Calculated properties

crystal  space group  system  functional  remark  result  experimental value
rhombohedral Cd2 S3 Se1 Zn2  #160  uniaxial strain ε = -1.5% along [0001]  SevenNet-0+D3(BJ) (machine-learned potential)  -  E(ε) − E(0) 1.283 meV/atom; uniaxial normal stress (compression negative) -1.179 GPa  -
antifluorite Li2Te  -  1 GPa  r²SCAN  -  calculated VBM–CBM gap 2.87 eV  -
alpha-PbO2  -  -  PET-OMAD-S+D3(BJ) (machine-learned potential)  without LO-TO splitting  maximum zone-center phonon frequency (no LO-TO splitting) 601 1/cm  PbO2 (P42/mnm): highest zone-centre phonon = 653 cm⁻¹ (Raman)
ScInAl2N4  P2/m  -  GW (G0W0@PBE)  -  calculated VBM–CBM gap 2.79 eV  -